First-principles data

formula; space group; system; measured; theory; average volume per atom [Å3/atom]
silver iron chloride Ag3FeCl6; C2/m, monoclinic; -; -; r²SCAN+rVV10; 21.9
Li2GeAs2; C2/c, monoclinic; -; -; DFT (r2SCAN); 20.9
BeCrO4; I-4; -; -; r²SCAN+U; 14.8
NbOI3; C2; -; -; r²SCAN+rVV10; 31.3
molybdenum arsenide Mo3As2; P4/m, tetragonal; -; -; DFT (r2SCAN); 15.7
Rb-Hg-Bi compound RbHgBi; P6_3/mmc, hexagonal; -; -; hybrid DFT (HSE06); 40.7
K-Au-Sn compound K4Au5Sn; C2/m, monoclinic; treated as non-magnetic; -; DFT (r2SCAN); 28.9
moly disulfide; C2/m, monoclinic; -; MoS2 (R3m): volume = 17.68 Å³/atom (diffraction); r²SCAN+rVV10; 18.1
Ca-Mg-Cu compound CaMgCu; Pnma, orthorhombic; -; -; DFT (r2SCAN); 22.6
Bi2I3Cl3; C2/c, monoclinic; -; -; r²SCAN+rVV10; 37.8
SrZnSbF; P4/nmm, tetragonal; -; -; DFT (PBE); 22.4
lithium metaborate; R32, rhombohedral; -; LiBO2 (P21/c): volume = 9.26 Å³/atom (diffraction); DFT (r2SCAN); 8.5
double perovskite La2NiTiO6; -; -; -; r²SCAN+U; 12.2
lithium cobalt oxide Li2CoO3; Cmc2_1, orthorhombic; -; -; r²SCAN+U; 10.6
MnRhPd; I4mm; -; -; DFT (r2SCAN); 14.2
iron gallium sulfide Fe2Ga3S7; P1, triclinic; -; -; r²SCAN+rVV10; 20.9